Simulation summary

CaPbZr2O6 (P4mm) by DFT (PBEsol) => density 6.142 g/cm^3, average nearest-neighbour interatomic distance 2.109 angstrom, a-axis lattice constant 4.074 angstrom, cell length c 8.561 angstrom, shortest Pb–X distance (X any atom) 2.544 angstrom
GeSn4C5 (R3m) by DFT (PBEsol) => density 6.483 g/cm^3, average nearest-neighbour interatomic distance 1.971 angstrom, a-axis lattice constant 3.219 angstrom, cell length c 52.01 angstrom, average distance from the Sn site to its first coordination shell 2.671 angstrom
ZrTaSi2 (R-3m) by DFT (PBE) => density 7.457 g/cm^3, average nearest-neighbour interatomic distance 2.611 angstrom, a-axis lattice constant 3.729 angstrom, cell length c 18.22 angstrom, average distance from the Zr site to its 6 nearest neighbors 2.683 angstrom
MnGaS2I (P2/m) by r2SCAN meta-GGA => density 4.208 g/cm^3, average nearest-neighbour interatomic distance 2.505 angstrom, a-axis lattice constant 4.790 angstrom, lattice constant b 3.572 angstrom, cell length c 7.472 angstrom, β (conventional cell) 103.0 degrees
PbSiC2 (R3m) by DFT (PBEsol) => density 7.701 g/cm^3, average nearest-neighbour interatomic distance 1.969 angstrom, a-axis lattice constant 3.388 angstrom, cell length c 16.87 angstrom, average distance from the Pb site to its 4 nearest neighbors 2.206 angstrom
WNbSe2Te2 (P3m1) by rev-vdW-DF2 => density 8.049 g/cm^3, average nearest-neighbour interatomic distance 2.644 angstrom, a-axis lattice constant 3.485 angstrom, cell length c 13.54 angstrom, average distance from the Nb site to its 6 nearest neighbors 2.694 angstrom
Ti2Ni (Fd-3m), [001] axis strained uniaxially by +2.4% by DFT (PBEsol) => density 5.901 g/cm^3, average nearest-neighbour interatomic distance 2.504 angstrom, minimum first-shell coordination distance d_min of Ti 2.441 angstrom, longest center-to-vertex distance in the Ti coordination polyhedron 3.022 angstrom, avg. transverse strain εT -0.916 %
NaZnBO3 (C2/c) by r2SCAN meta-GGA => density 4.060 g/cm^3, average nearest-neighbour interatomic distance 1.681 angstrom, a-axis lattice constant 5.021 angstrom, lattice constant b 8.818 angstrom, cell length c 5.581 angstrom, β (conventional cell) 103.0 degrees
NiPtGeSi (Pmn21) by r2SCAN meta-GGA => density 10.29 g/cm^3, average nearest-neighbour interatomic distance 2.370 angstrom, a-axis lattice constant 3.537 angstrom, lattice constant b 5.458 angstrom, cell length c 5.927 angstrom, average distance from the Ni site to its 10 nearest neighbors 2.623 angstrom
L12 ScGa3 by DFT (PBEsol) => density 6.345 g/cm^3, average nearest-neighbour interatomic distance 2.865 angstrom, a-axis lattice constant 4.052 angstrom, average distance from the Ga site to its 12 nearest neighbors 2.865 angstrom; vs observed: a = 4.092 Å (cubic AuCu3-type, powder X-ray diffraction)
TlLi2CuO2 (I4mm) by DFT (PBEsol) => density 7.029 g/cm^3, average nearest-neighbour interatomic distance 2.035 angstrom, a-axis lattice constant 3.865 angstrom, cell length c 9.924 angstrom, average distance from the Tl site to its 13 nearest neighbors 2.923 angstrom
Be3MgS2Te2 (R3m) by DFT (PBE) => density 3.707 g/cm^3, average nearest-neighbour interatomic distance 2.308 angstrom, a-axis lattice constant 3.887 angstrom, cell length c 38.08 angstrom, average distance from the Mg site to its 4 nearest neighbors 2.431 angstrom
Ba2YNbO6 (barium yttrium niobate) (Fm-3m), under biaxial strain of -0.75% in the (001) plane by r2SCAN meta-GGA => density 6.131 g/cm^3, average nearest-neighbour interatomic distance 2.208 angstrom, minimum first-shell coordination distance d_min of Ba 2.971 angstrom, longest center-to-vertex distance in the Ba coordination polyhedron 2.988 angstrom, out-of-plane strain ε⊥ for the (001) orientation 0.394 %; vs observed: unstrained Ba2YNbO6 (Fm-3m): density 6.11 g/cm³
MnFe3 (P4/mmm) by DFT-LDA => density 8.913 g/cm^3, average nearest-neighbour interatomic distance 2.377 angstrom, a-axis lattice constant 2.734 angstrom, cell length c 5.545 angstrom, shortest Fe–X distance (X any atom) 2.376 angstrom
ScIn3O6 (Cm) by r2SCAN meta-GGA => density 6.221 g/cm^3, average nearest-neighbour interatomic distance 2.076 angstrom, a-axis lattice constant 12.04 angstrom, lattice constant b 3.263 angstrom, cell length c 6.886 angstrom, β (conventional cell) 106.6 degrees
R8 elemental silicon (R-3) by DFT (PBE) => density 2.562 g/cm^3, average nearest-neighbour interatomic distance 2.367 angstrom, a-axis lattice constant 9.439 angstrom, cell length c 5.661 angstrom, shortest Si–X distance (X any atom) 2.363 angstrom; vs observed: Si (cubic, Fd-3m): density 2.328 g/cm³ (300 K)